Computed values

rSCAN gives Ga2BiLaO6 (space group No. 123) a computed band gap of 2.94 eV.
r2SCAN predicts that Hf2ZrSiO8 (space group No. 6) has a volume of 11.4 Å3/atom.
r2SCAN+rVV10 gives GaBNP (space group P3m1) (at 1.5 GPa) a computed band gap of 0.00 eV.
MACE-MPA-0+D3(BJ) (machine-learned potential) gives ordered SnS0.5Se1.5 (space group No. 164) ((0001) biaxial strain, ε = +3%) a volume of 25.9 Å3/atom.
PBE gives shandite-type Pb2Rh3Se2 an average DOS within approximately ±0.2 eV of the Fermi level of 0.468 states/eV per atom.
PET-MAD-S 1.6+D3(BJ) (machine-learned potential) gives hexagonal MgCsCl3 (+1% biaxial strain parallel to (0001), zero out-of-plane strain) a strain energy of 0.753 meV/atom and an average in-plane stress (tensile positive) of 0.420 GPa.
PBEsol gives ordered Ge1.5Si1.5N4 (space group No. 146) (ε_[0001] = -1.2%, uniaxial) an average Poisson strain of 0.241 %.
r2SCAN predicts that Li2CdSiS4 (space group I-4) (-3% uniaxial strain along [001]) has a computed lowest direct band-gap energy E_dir of 3.955 eV. Experiment gives unstrained Li2CdSiS4 (Pmn21) a band gap of 3.76 eV.
r2SCAN predicts that MnLi2N2 (space group No. 164) (ε_[1-100] = +0.75%, uniaxial) has a net magnetic moment μ of 0.60 Bohr magnetons per atom.
HSE06@PBE predicts that WZrO5 (space group No. 6) ((100) biaxial strain, ε = -3%) has a computed band gap of 3.50 eV.
rigid-ion Morse (force field) predicts that BaFe2TiO6 (space group R3) has a second-order elastic constant C44 of 50.71 GPa, a Poisson's ratio (Hill) of 0.311, a polycrystalline longitudinal sound velocity of 6.630 km s⁻¹, a S-wave velocity of the polycrystalline material of 3.475 km s⁻¹ and a Debye temperature from elastic constants of 507.3 K.
PBE predicts that MnCdO2 (space group No. 160) (at the lattice parameters of CdZnO2) has a net magnetic moment μ of 1.22 Bohr magnetons per atom.